ordered Hg₀.₅Zn₀.₅S (#156) (P3m1 order with 12% unlike pairs) was studied in DFT-PBEsol, where its density equals 6.163 g/cm³, its mean distance to the nearest neighbour equals 2.400 Å, its lattice constant a equals 3.946 Å and its lattice constant c equals 26.38 Å.
Within DFT-PBEsol, ordered Si₀.₅Ge₀.₅ (#6) (-3% uniaxial strain along [001]) is found to have a lattice constant a of 6.780 Å, a lattice constant b of 3.970 Å, a lattice constant c of 6.595 Å, a density of 3.966 g/cm³, a mean distance to the nearest neighbour of 2.369 Å and a shortest distance from Si to its first shell of neighbours of 2.345 Å.
WP (#109) was studied in DFT-r2SCAN, where its density of states within about 0.2 eV of the Fermi level equals 0.495 states/eV per atom and its mean Fermi velocity equals 5.042 10⁵ m/s.
ordered SnS₁.₇₅Se₀.₂₅ (#160) (+1.5% uniaxial strain along [1-100], other dimensions held) was studied in PBE0@PBE, where its theoretical smallest direct gap equals 2.443 eV.
Within AM05, Mn₂BiCl (#156) is found to have a magnetic moment of 0.0 μB per atom.
Within MACE-MPA-0 (machine-learned potential), Mg₃GeO₄ (#65) is found to have a shear modulus (Hill average) of 62.98 GPa and a Young's modulus (Hill average) of 164.8 GPa.
Within DFT-PBE, Mn₂Au₃Ni₃ (#115) is found to have a formation energy of -0.1 eV per atom.
Within DFT-PBE, MoCrB₈ (#12) is found to have a volume of 8 Å³ per atom.
Within DFT-PBEsol, La₂MoN₂O₂ (#187) (at 6 GPa) (remark: doubtful) is found to have a spin polarisation near the Fermi level of -12.67 %.
Cr₂O₃ (#167) (-1.5% uniaxial strain along [0001]) was studied in rigid-ion Morse (force field), where its energy relative to the unstrained cell equals 1.753 meV/atom and its uniaxial stress, positive in tension equals -3.769 GPa.
LuScSi2O7 (C2) (+3.6% biaxial strain in the (100) plane) was studied in MACE-MPA-0 (machine-learned potential), where its energy relative to the unstrained cell equals 22.95 meV/atom and its mean in-plane stress, positive in tension equals 8.271 GPa.
Within rev-vdW-DF2, a sheet of ordered MoS₀.₅Se₁.₅ (remark: without LO-TO splitting) is found to have a highest zone-center phonon of 406 cm⁻¹.
Within DFT-PBE, Ba₂ZrPbO₆ (#123) is found to have a formation energy of -2.5 eV per atom.
Sr₂RuSnO₆ (#225) was studied in MACE-MPA-0 (machine-learned potential), where its shear modulus (Hill average) equals 69.90 GPa, its Young's modulus (Hill average) equals 180.7 GPa, its elastic constant C11 equals 257.0 GPa, its elastic constant C12 equals 88.78 GPa, its elastic constant C44 equals 61.76 GPa and its Poisson's ratio (Hill average) equals 0.292.
Within DFT-PBE, RuNbO₄ (#65) (+1.5% shear strain between [001] and [010]) is found to have a mean distance to the nearest neighbour of 2.013 Å, a shortest distance from O to its first shell of neighbours of 2.006 Å and a longest distance from O to its first shell of neighbours of 2.047 Å.
A sheet of WSeTe (on the lattice of TiSeTe) was studied in DFT-PBE, where its electron affinity equals 4.3 eV.
Within SevenNet-0 (machine-learned potential), PbSi₅C₄Ge₂ (#156) is found to have a lowest optical phonon at the zone centre (negative if imaginary) of 19.01 cm⁻¹.
ordered Sc₀.₇₅In₀.₂₅N (#123) (-2% uniaxial strain along [100]) was studied in DFT-PBEsol, where its volume equals 11 Å³ per atom.
YbC₆ (#194) was studied in PBE+D4 (remark: 4f levels left out), where its theoretical band gap equals 0.0 eV. When it is measured, the band gap is 0 eV (a metal, no gap).
SiGeAs2O (P21) was studied in SevenNet-l3i5 (machine-learned potential) (remark: doubtful: it relaxed to a cell whose proportions differ from the given one's by over 8%), where its shear modulus (Hill average) equals 11.11 GPa, its Young's modulus (Hill average) equals 27.96 GPa, its Poisson's ratio (Hill average) equals 0.258, its longitudinal speed of sound in a polycrystal equals 2.851 km/s, its transverse speed of sound in a polycrystal equals 1.628 km/s and its elastic Debye temperature equals 194.9 K.
MgIn₃ (#221) (on the lattice of NaIn3) was studied in MACE-MPA-0 (machine-learned potential), where its shear modulus (Hill average) equals 5.33 GPa, its Young's modulus (Hill average) equals 14.94 GPa, its elastic constant C11 equals 33.49 GPa, its elastic constant C12 equals 21.36 GPa, its elastic constant C44 equals 4.89 GPa and its Poisson's ratio (Hill average) equals 0.402.
Within GLLB-SC, InGa₂N₃ (#156) is found to have a hole mass (harmonic mean over directions) of 0.378 m_e.
Within optB88-vdW, H2CoO2 (P-3m1) (-1.6% biaxial strain in the (0001) plane) is found to have a volume of 8 Å³ per atom.
rhombohedral CrCl₃ (-0.75% uniaxial strain along [11-20]) was studied in vdW-DF-C09, where its largest spin moment on one atom equals 2.821 μB. Experiment gives CrCl3 (R-3) an ordered moment of 2.86 μB (for Cr, at 5.5 K, by neutron diffraction, on a single crystal).